Compound, Symmetry, System, expt., Method, Remark, Result
MgCd2S3, Immm, -, -, AM05, -, volume 19.2 Å³ per atom
MgCdO2, R3m, -, -, DFT-PBEsol, -, lowest zone-center optical phonon frequency (negative if imaginary) 83.68 cm^-1
O10SbTaV2, Amm2, -, -, DFT (r2SCAN), -, electron effective mass 2.08 m_0
Cu2LaLuO2Se2, P4mm, -2.4% strain applied along the [100] axis, -, TASK, -, calculated bandgap 2.18 eV
CSi4Sn, Imm2, -, -, SCAN, doubtful: it includes the strain energy of another functional's geometry, E_form 0.38 eV atom⁻¹
AlLaLi2O4, I-42m, +2.4% isotropic strain within the (110) plane, -, r2SCAN+D3(BJ), -, energy relative to the unstrained structure 7.064 meV atom⁻¹; mean in-plane normal stress in the tension-positive convention 4.059 GPa
MgTi2Zr, P4mm, -, -, DFT (r2SCAN), -, bulk resistivity at room temperature 64.4 micro-ohm cm
rock salt OZn, Fm-3m, -, -, SCAN, -, energy relative to zinc blende 114.7 meV atom⁻¹
Nb2Si2TaTi, Immm, -, -, DFT-PBEsol, -, volume 15.8 Å³ per atom
B2Ba2O6Sr, R-3m, -, -, DFT (r2SCAN), -, "calculated direct gap Eg,dir 4.142 eV"
Ti, Ibam, -, "Ti (P63/mmc): band gap = 0 eV (a metal, no gap)", rev-vdW-DF2, -, calculated bandgap 0.00 eV
CuPdScY, F-43m, -, -, hybrid DFT (HSE06), -, lowest zone-center optical phonon frequency (negative if imaginary) 67.28 cm^-1
Mg3N2, P6_3/mmc, +2% isotropic strain within the (0001) plane, -, DFT (r2SCAN), -, lowest zone-center optical phonon frequency (negative if imaginary) 145.8 cm^-1; orientation-averaged phonon thermal conductivity at 300 K 8.921 W/mK; κph(300 K) perpendicular to the c axis 7.181 W/mK; average lattice thermal conductivity of the isotopically pure crystal at 300 K 9.055 W/mK
At2Cs2ORb2, I4/mmm, -, -, hybrid DFT (HSE06), -, lowest zone-center optical phonon frequency (negative if imaginary) 27.26 cm^-1
ordered Ga0.5Al0.5P, C2/m, 2 GPa, -, DFT (r2SCAN), -, a-axis lattice constant 13.00 Å; cell parameter along the b axis 3.821 Å; unit cell dimension c 6.616 Å; density 3.254 g/cm3; ⟨dNN⟩ 2.284 Å; shortest bond length from Ga to its first coordination sphere 2.369 Å
CoFe2NiPt2, P4mm, -, -, DFT (LDA), doubtful: it includes the strain energy of another functional's geometry, E_form -0.02 eV atom⁻¹
ordered InP0.8Sb0.2, Imm2, -1.2% isotropic strain within the (100) plane, -, OFR2, -, energy relative to the unstrained structure 3.174 meV atom⁻¹; mean in-plane normal stress in the tension-positive convention -1.486 GPa
Ca4S6ScY, C2/m, at the lattice parameters of Ca4YScSe6, -, DFT-PBEsol, -, lowest zone-center optical phonon frequency (negative if imaginary) 104.0 cm^-1
CoCr2, Fd-3m, -, -, PET-OMat-S (machine-learned potential), -, E_form 0.28 eV atom⁻¹
HfO2, Pmn2_1, -, HfO2 (P21/c): highest zone-centre phonon = 773 cm⁻¹ (Raman scattering), DFT (r2SCAN), without LO-TO splitting, highest-frequency Γ mode without LO–TO splitting 691 cm^-1
ordered SiSe0.5S1.5, P-3m1, -, -, rVV10, -, bulk modulus B 44 GPa
LaO8ScTa2, C2, -1% isotropic strain within the (100) plane, -, r2SCAN+SOC, -, energy relative to the unstrained structure 2.366 meV atom⁻¹; mean in-plane normal stress in the tension-positive convention -3.123 GPa
Ag2MgPbSe4, I-42m, -, -, DFT (r2SCAN), -, lowest zone-center optical phonon frequency (negative if imaginary) 29.77 cm^-1
Ni3PdSi8, Pm-3m, -, -, PET-OMAD-S (machine-learned potential), -, volume 13.8 Å³ per atom
θ-Al2O3, C2/m, -, "a = 11.86, c = 5.63 Å (powder, X-ray diffraction, on the paper's own axes), density = 3.56 g/cm³ (θ, monoclinic)", DFT (r2SCAN), -, a-axis lattice constant 11.80 Å; cell parameter along the b axis 2.909 Å; unit cell dimension c 5.619 Å; density 3.621 g/cm3; ⟨dNN⟩ 1.785 Å; angle between the a and c axes of the conventional cell 104.1 degrees
MoNiSi, Imma, -, -, DFT (r2SCAN), -, density 8.325 g/cm3; ⟨dNN⟩ 2.453 Å; a-axis lattice constant 4.684 Å; cell parameter along the b axis 4.793 Å; unit cell dimension c 6.495 Å; mean bond length between the Si site and its 6 nearest neighbours 2.354 Å
Pd5Pt, P4/mmm, -, -, hybrid DFT (HSE06), -, volume 14.9 Å³ per atom
ordered Na0.5Li1.5BF5, C2/m, "+1% equibiaxial strain in (001), other strain components zero", -, GW (G₀W₀@HSE06), -, calculated bandgap 12.51 eV
InGa2Sn, Fm-3m, -, -, LAK, -, volume 24.8 Å³ per atom
AlGeLa, P-6m2, -, -, MACE-MPA-0 (machine-learned potential), -, lowest zone-center optical phonon frequency (negative if imaginary) -43.71 cm^-1
CoMo2Rh, Pmmm, +2.4% strain applied along the [001] axis, -, r2SCAN+SOC, -, D(E) averaged from about 0.2 eV below to about 0.2 eV above EF 0.587 states/eV per atom; ⟨vF⟩ 4.846 10⁵ m/s
Sc4Mo4Sn3Ge, I4mm, on the lattice of Sc4Nb4Sn3Ge, -, r2SCAN+SOC, -, D(E) averaged from about 0.4 eV below to about 0.4 eV above EF 0.820 states/eV per atom